compound & space group & system & functional & remark & result & expt. \\
\hline
tetragonal V3Mo5 intermetallic & P4/mmm, No. 123 & under 4 GPa pressure & r²SCAN+rVV10 & - & computed band gap 0.00 eV & - \\
tetragonal BaMgGa3 intermetallic & I-4m2, No. 119 & - & DFT (PBEsol) & - & N(E) within ~0.2 eV of E_F 0.356 states/eV per atom; isotropic shear modulus μ (Hill approximation) 33.08 GPa; VRH-averaged elastic modulus E 80.59 GPa; elastic constant C11 77.39 GPa; elastic constant C12 33.85 GPa; elastic constant C13 32.12 GPa & - \\
In5AlP6 & Pmm2 & - & PET-OMAD-S (machine-learned potential) & - & K_0 67 GPa & - \\
tetragonal Cd4STe3 & I-42m, No. 121 & - & DFT (PBEsol) & - & K_0 45 GPa & - \\
orthorhombic iron palladium boride Fe3PdB2 & Fmm2, No. 42 & - & DFT-LDA & - & N(E) within ~0.4 eV of E_F 0.801 states/eV per atom; spin polarization near the Fermi level -31.81 %; max. atomic spin moment m_s 2.112 μB & - \\
trigonal Zn3HgSe3Te & P3m1, No. 156 & - & DFT (PBEsol) & without LO-TO splitting & top zone-centre optical mode 221 cm⁻¹ & - \\
monoclinic AlIn2PAs2 & Cm, No. 8 & - & M06-SX & - & conduction-band effective mass 0.09 mₑ & - \\
orthorhombic yttrium nickel boride YNiB2 & Amm2, No. 38 & - & HISS & without LO-TO splitting & top zone-centre optical mode 1060 cm⁻¹ & - \\
monoclinic mercury zinc cadmium telluride HgZn2CdTe4 & Pm, No. 6 & - & PET-MAD-S 1.6 (machine-learned potential) & without LO-TO splitting & top zone-centre optical mode 178 cm⁻¹ & - \\
rhombohedral B2AsSb & R3m, No. 160 & +3% axial strain along [1-100] at fixed cross-section & DFT (PBEsol) & - & energy difference ΔE with respect to the unstrained lattice 10.85 meV/atom; uniaxial stress σ (positive in tension) 7.187 GPa & - \\
tetragonal FePd2Pt intermetallic & P4/mmm, No. 123 & - & rVV10 & - & N(E) within ~0.4 eV of E_F 1.074 states/eV per atom; spin polarization near the Fermi level -46.49 %; max. atomic spin moment m_s 3.169 μB & - \\
CaF2 & P-62m & - & PET-OMAD-S (machine-learned potential) & - & average volume per atom 12.0 Å³ per atom & CaF2 (Fm-3m): volume = 13.59 Å³/atom (diffraction) \\